Computed values

formula	space group	system	functional	remark	result	experiment
lithium iridium lead oxide (LiIrPb$_{2}$O$_{6}$)	R3	-	r2SCAN	-	lattice constant a 5.586 Å; lattice constant c 13.95 Å	-
La$_{2}$Zn$_{2}$In$_{3}$ intermetallic	P2$_{1}$/m	gallium replacing zinc, 1 out of 8	r2SCAN	-	lattice constant a 4.746 Å; lattice constant b 7.429 Å; lattice constant c 10.47 Å; mean distance from the doped site to its 5 nearest neighbours 2.837 Å; change in volume per atom 0.117 %	-
wurtzite-derived zinc silicon nitride	-	nickel replacing silicon, 1 out of 8	r2SCAN	-	lattice constant a 5.269 Å; lattice constant b 6.242 Å; lattice constant c 5.052 Å; mean distance from the doped site to its 4 nearest neighbours 1.866 Å; change in volume per atom 1.067 %	-
LaCo intermetallic	P6$_{3}$/mmc	iridium replacing cobalt, 1 out of 16	PBEsol	-	lattice constant a 4.672 Å; lattice constant c 4.612 Å; mean distance from the doped site to its 2 nearest neighbours 2.388 Å; change in volume per atom 1.173 %	-
orthorhombic copper germanate	-	bismuth replacing germanium, Bi doping level: 25%	r2SCAN+D3(BJ)	not the ground state	lattice constant a 8.184 Å; lattice constant b 3.026 Å; lattice constant c 4.905 Å; mean distance from the doped site to its 4 nearest neighbours 2.073 Å; change in volume per atom 3.480 %	-
HfSn$_{2}$S$_{2}$Se$_{4}$	-	nitrogen replacing sulfur in a sheet, 1 out of 6	r2SCAN	-	lattice constant a 3.669 Å; lattice constant b 19.81 Å; height between the outermost atoms 3.298 Å; mean distance from the doped site to its 3 nearest neighbours 2.103 Å; change in area per atom -1.744 %	-
Ti$_{2}$Sn intermetallic	Pnma	-	r2SCAN	-	lattice constant a 5.580 Å; lattice constant b 4.559 Å; lattice constant c 8.644 Å; density 6.478 g/cm³; mean distance to the nearest neighbour 2.831 Å; shortest distance between two atoms 2.825 Å	-
monoclinic Y2O3	C2/m	Gd substituting for Y (site 2 of 3), 1 in 18	PBEsol	-	lattice constant a 13.84 Å; lattice constant b 3.475 Å; lattice constant c 8.567 Å; mean distance from the doped site to its 7 nearest neighbours 2.368 Å; change in volume per atom 0.290 %	-
SrCu$_{2}$Al$_{3}$ intermetallic	Cmcm	gallium replacing aluminum (7-fold site), 1 out of 12	r2SCAN	-	lattice constant a 10.50 Å; lattice constant b 8.098 Å; lattice constant c 5.147 Å; mean distance from the doped site to its 7 nearest neighbours 2.636 Å; change in volume per atom -0.297 %	-
zirconium molybdenum nitride (ZrMoN$_{2}$)	R-3	scandium replacing zirconium (site 2 of 2), 1 out of 12	r2SCAN	-	lattice constant a 5.152 Å; lattice constant c 17.34 Å; mean distance from the doped site to its 6 nearest neighbours 2.230 Å; change in volume per atom -0.355 %	-
Ta$_{3}$NbMo$_{4}$ intermetallic	P4/mmm	zirconium replacing tantalum (site 3 of 3), 1 out of 12	r2SCAN	-	lattice constant a 4.558 Å; lattice constant c 6.445 Å; mean distance from the doped site to its 8 nearest neighbours 2.822 Å; change in volume per atom 0.552 %	-
yttrium scandium indium nitride (YSc$_{4}$InN$_{6}$)	P3m1	zirconium replacing scandium (site 3 of 4), 1 out of 12	r2SCAN	-	lattice constant a 3.258 Å; lattice constant c 15.85 Å; mean distance from the doped site to its 6 nearest neighbours 2.260 Å; change in volume per atom 0.186 %	-
iron monoaluminide	Pm-3m	manganese replacing aluminum, 1 out of 16	PBEsol	-	lattice constant a 2.839 Å; mean distance from the doped site to its 8 nearest neighbours 2.430 Å; change in volume per atom -0.686 %	-
KNa2BO3	Pmmn	Ag substituting for Na, 1 in 8	r2SCAN	-	lattice constant a 5.573 Å; lattice constant b 6.053 Å; lattice constant c 5.553 Å; mean distance from the doped site to its 5 nearest neighbours 2.446 Å; change in volume per atom 1.087 %	-
magnesium silver gallium selenide (MgAgGaSe$_{3}$)	Cm	iodine replacing selenium (next to 1 Ag, 2 Ga and 1 Mg), I doping level: 8.33%	r2SCAN	-	lattice constant a 13.75 Å; lattice constant b 4.310 Å; lattice constant c 5.920 Å; mean distance from the doped site to its 4 nearest neighbours 2.922 Å; change in volume per atom 3.918 %	-
GaAl$_{5}$N$_{4}$P$_{2}$	P3m1	arsenic replacing phosphorus (next to 4 Al), 1 out of 8	r2SCAN	-	lattice constant a 3.346 Å; lattice constant c 16.56 Å; mean distance from the doped site to its 4 nearest neighbours 2.306 Å; change in volume per atom 0.513 %	-
uranium iridium germanide (UIr$_{2}$Ge$_{2}$)	I4/mmm	palladium replacing iridium, 1 out of 10	PBEsol	not the ground state	lattice constant a 4.056 Å; lattice constant c 10.38 Å; mean distance from the doped site to its 4 nearest neighbours 2.459 Å; change in volume per atom 0.117 %	-
Ta$_{2}$Nb$_{4}$As$_{3}$P$_{3}$	Cm	oxygen replacing phosphorus (next to 5 Nb and 1 Ta), 1 out of 9	r2SCAN	-	lattice constant a 12.04 Å; lattice constant b 3.404 Å; lattice constant c 10.06 Å; mean distance from the doped site to its 6 nearest neighbours 2.502 Å; change in volume per atom -1.200 %	-
calcium bismuth antimonide (Ca$_{3}$Bi$_{2}$Sb)	P-31m	-	r2SCAN	-	lattice constant a 8.372 Å; lattice constant c 6.749 Å	-
SrSbH	P1	-	PBEsol	-	lattice constant a 5.100 Å; lattice constant b 5.100 Å; lattice constant c 6.407 Å; density 4.789 g/cm³; mean distance to the nearest neighbour 2.174 Å; mean distance from Sr to its 2 nearest neighbours 2.802 Å	-
copper germanium telluride	Cc	bismuth replacing germanium, 1 out of 6	r2SCAN	-	lattice constant a 7.354 Å; lattice constant b 12.71 Å; lattice constant c 7.456 Å; mean distance from the doped site to its 4 nearest neighbours 2.983 Å; change in volume per atom 1.987 %	-
barium cobalt fluoride (BaCo$_{2}$F$_{6}$)	P-31m	-	r2SCAN	-	lattice constant a 5.400 Å; lattice constant c 5.570 Å	-
phosphorus	P-3m1	-	rev-vdW-DF2	-	lattice constant a 3.298 Å; lattice constant c 4.080 Å; density 2.676 g/cm³; mean distance to the nearest neighbour 2.274 Å; mean spacing of the layers 4.080 Å	P (cubic): density = 1.84 g/cm³
CoCu intermetallic	P3m1	nickel replacing cobalt (site 5 of 7), Ni doping level: 4.76%	PBEsol	-	lattice constant a 2.473 Å; lattice constant c 28.70 Å; mean distance from the doped site to its 12 nearest neighbours 2.471 Å; change in volume per atom -0.055 %	-
SrMg2O3	Immm	-	HSE06	-	lattice constant a 3.352 Å; lattice constant b 4.136 Å; lattice constant c 10.54 Å; density 4.185 g/cm³; mean distance to the nearest neighbour 2.120 Å; shortest distance between two atoms 1.998 Å	-
Sr$_{2}$Rh$_{3}$Sn intermetallic	R-3m	lead replacing tin, 1 out of 4	r2SCAN	-	lattice constant a 5.797 Å; lattice constant c 12.82 Å; mean distance from the doped site to its 6 nearest neighbours 2.752 Å; change in volume per atom 0.691 %	-
Nb$_{2}$RuIr$_{9}$ intermetallic	P4/mmm	-	r2SCAN	-	lattice constant a 3.874 Å; lattice constant c 11.66 Å	-
barium uranium silver sulfide (Ba$_{3}$UAgS$_{6}$)	R-3c	cadmium replacing silver, 1 out of 4	PBEsol	-	lattice constant a 12.12 Å; lattice constant c 13.68 Å; mean distance from the doped site to its 6 nearest neighbours 2.789 Å; change in volume per atom 0.267 %	-
Fe$_{2}$CoNi$_{9}$ intermetallic	P4/mmm	aluminum replacing cobalt, 1 out of 4	r2SCAN	-	lattice constant a 3.515 Å; lattice constant c 10.49 Å; mean distance from the doped site to its 12 nearest neighbours 2.496 Å; change in volume per atom 0.323 %	-
pyrite-type rhodium dioxide	-	-	r2SCAN	-	lattice constant a 4.835 Å; density 7.925 g/cm³; mean distance to the nearest neighbour 1.981 Å; shortest distance between two atoms 1.981 Å	RhO2 (P42/mnm): density = 7.2 g/cm³
TiNi$_{5}$Cu$_{2}$ intermetallic	I4/mmm	-	r2SCAN	-	lattice constant a 3.597 Å; lattice constant c 13.79 Å; density 8.719 g/cm³; mean distance to the nearest neighbour 2.483 Å; shortest distance between two atoms 2.477 Å	-
Sr$_{2}$ScO$_{3}$Cl	P4/nmm	-	HSE06	-	lattice constant a 4.086 Å; lattice constant c 14.18 Å; density 4.261 g/cm³; mean distance to the nearest neighbour 2.291 Å; shortest distance between two atoms 1.974 Å	a = 4.081, c = 14.111 Å (single crystal, X-ray diffraction)